DFT results

We ran HSE06 on SrSnN$_2$ (R-3m) and found that its computed lowest direct bandgap is 2.24 eV. When V$_2$Cl$_5$F (Fdd2) is calculated with r2SCAN+U, the computed lowest direct bandgap is 1.58 eV. When RbKS (Pnma) is calculated with HSE06, the computed lowest direct bandgap is 3.40 eV. We ran PBE on LiMn$_2$O$_4$ (lithium manganese oxide) (R3m) and found that its computed lowest direct bandgap is 0.18 eV. As measured, LiMn2O4 (Fd-3m) has a band gap of 1.2 eV. When laurite (ruthenium disulfide) is calculated with HSE06, the computed lowest direct bandgap is 2.12 eV. As measured, it has a smallest direct gap of 1.85 eV. When Cs$_2$GeI$_2$Br$_4$ (I4/mmm) is calculated with HSE06, the computed lowest direct bandgap is 0.92 eV. We ran HSE06 on LiRhO$_2$ (Fd-3m) and found that its computed lowest direct bandgap is 3.37 eV. We ran r2SCANh on KSc(CO3)2 (P-6) and found that its computed lowest direct bandgap is 4.87 eV, its density is 2.62 g/cm³ and its energy above the convex hull of competing phases is 64 meV atom⁻¹. When MgZrAu2Sn2 (I-42d) is calculated with PBE, the computed lowest direct bandgap is 0.15 eV. We ran HSE06 on ScPaF8 (P422) and found that its computed lowest direct bandgap is 6.28 eV. We ran r2SCAN on RhSbS (P213) and found that its computed lowest direct bandgap is 1.39 eV. We ran HSE06 on BeGe$_2$Te (R3m) and found that its computed lowest direct bandgap is 1.48 eV. When ThCu$_2$P$_2$ (P-3m1) is calculated with HSE06, the computed lowest direct bandgap is 0.98 eV. We ran HSE06 on CdZrF6 (Fm-3m) and found that its computed lowest direct bandgap is 8.60 eV. When LiCuMgS2 (P3m1) is calculated with r2SCANh, the computed lowest direct bandgap is 2.74 eV, the density is 3.40 g/cm³ and the energy above the convex hull of competing phases is 26 meV atom⁻¹. When LiMo$_2$NS$_3$ (Pm) is calculated with HSE06, the computed lowest direct bandgap is 2.06 eV. We ran HSE06 on ThCl4 (I422) and found that its computed lowest direct bandgap is 4.31 eV. When MnFeGaS4 (I-4) is calculated with HSE06, the computed lowest direct bandgap is 2.18 eV and the density is 3.31 g/cm³. We ran r2SCAN on NaRe3O2N4 (C2/c) and found that its computed lowest direct bandgap is 0.30 eV. When RbLiMgSe2 (I-4m2) is calculated with HSEsol, the computed lowest direct bandgap is 3.64 eV, the density is 3.58 g/cm³ and the energy above the convex hull of competing phases is -28 meV atom⁻¹. We ran HSE06 on Y2CI2 (P-3m1) and found that its computed lowest direct bandgap is 1.61 eV. When SrHf$_2$O$_4$F$_2$ (P2$_1$/c) is calculated with HSE06, the computed lowest direct bandgap is 5.86 eV and the computed band gap including spin-orbit coupling is 5.86 eV. We ran HSEsol on AgI (silver iodide) (Cm) and found that its computed lowest direct bandgap is 1.42 eV and its density is 5.83 g/cm³. When AgI (cubic) is measured, the density is 5.683 g/cm³ (303 K). When AgI (wurtzite, P63mc) is measured, the band gap is 2.8 eV (300 K). When CsInSe$_2$ (I4/mcm) is calculated with r2SCANh, the computed lowest direct bandgap is 2.82 eV and the density is 4.98 g/cm³.